First-principles data

With GGA-PBEsol, we obtain for RuAu5 (No. 65) a volume of 16 Å³/atom.

With r²SCAN+D4, we obtain for NaCuGaBO4 (No. 82) a volume of 10 Å³/atom.

Calculations on ScAlN2 (No. 123) (under biaxial strain of -1.2% in the (001) plane) with GGA-PBEsol yield a volume of 10 Å³/atom.

With PET-OMAD-S (machine-learned potential), we obtain for BaSr3N4Cl2 (No. 1) a volume of 20 Å³/atom.

With r²SCAN+rVV10, we obtain for Ni4SeO3 (No. 121) a volume of 12 Å³/atom.

With PET-OMat-S+D3(BJ) (machine-learned potential), we obtain for BaSr2ZnSi2O8 (P-3m1) (-1.5% biaxial strain in the (11-20) plane) a volume of 13 Å³/atom.

With PBEsol+D3(BJ), we obtain for BaSnSeO6 (No. 149) a volume of 15 Å³/atom.

With HISS, we obtain for Mg5ZnS2Te4 (No. 8) a volume of 29 Å³/atom.

Calculations on Cs2CaCl2I2 (I4/mmm) (+1.5% uniaxial strain along [100]) with GGA-PBEsol yield a volume of 40 Å³/atom.

Calculations on NbMoSe3Te (No. 156) (under biaxial strain of -1% in the (0001) plane) with rVV10 yield a volume of 23 Å³/atom.

Calculations on ScInBiO2 (No. 107) (under biaxial strain of -2.4% in the (001) plane) with r²SCAN yield a volume of 18 Å³/atom.

Calculations on V3Re5 (No. 123) with r²SCAN+rVV10+SOC yield a volume of 14 Å³/atom.

Calculations on BaRuAs (No. 129) (under biaxial strain of -2% in the (001) plane) with OFR2 yield a volume of 28 Å³/atom.

With optB86b-vdW, we obtain for NiCu2Zn (P4/mmm) a volume of 12 Å³/atom. Measurements on NiCu2Zn (P4/mmm) find a volume of 12.01 Å³/atom (diffraction).

With LDA, we obtain for MgAl2Se4 (I-4) a volume of 24 Å³/atom.

Calculations on K2HgSiS4 (No. 121) with MS1 yield a volume of 29 Å³/atom.

Calculations on Cu2CoSiS4 (I-42m) with GGA-PBEsol (remark: not the ground state) yield a volume of 17 Å³/atom. In the lab, it shows a volume of 17.87 Å³/atom (diffraction).

With Stillinger-Weber (force field), we obtain for Hg4Se3Te (No. 160) a volume of 29 Å³/atom.

With optB88-vdW, we obtain for Cs5AuO2Te (No. 123) a volume of 39 Å³/atom.

Calculations on HfRuCoGa (No. 216) with OFR2 yield a volume of 14 Å³/atom.

With GGA-PBEsol, we obtain for CdZn2Se3 (Imm2) a volume of 24 Å³/atom.

Calculations on In3AlP3As (No. 38) with CHGNet 0.3.0 (machine-learned potential) yield a volume of 25 Å³/atom.

With PET-MAD-S 1.6 (machine-learned potential), we obtain for MgTa2Sn (No. 123) a volume of 19 Å³/atom.

Calculations on ZrMoSe4 (P-6m2) with LDA yield a volume of 21 Å³/atom.